DFT results

## BaMgS₂ in Cmcm
HSE06 results
theoretical minimum direct band gap: 3.430 eV

## ordered MoSe₁.₅Te₀.₅ in P-6m2
r²SCAN+D3(BJ) results
direction-averaged hole mass m_h (harmonic mean): 0.839 mₑ
Voigt–Reuss–Hill shear modulus: 34.92 GPa
Young's modulus (Voigt–Reuss–Hill average): 84.61 GPa
stiffness matrix element C11: 172.2 GPa
stiffness matrix element C12: 41.36 GPa

## BiNbO₄ (bismuth niobate) in C2/c, under biaxial strain of -2% in the (001) plane
LC-ωPBE results
cell volume per atom: 13 Å³/atom
observed: unstrained BiNbO4 (P-1): volume = 13.55 Å³/atom (diffraction)

## Ti2NiPt in P4mm
PET-OMat-S (machine-learned potential) results
heat of formation: -0.6 eV per atom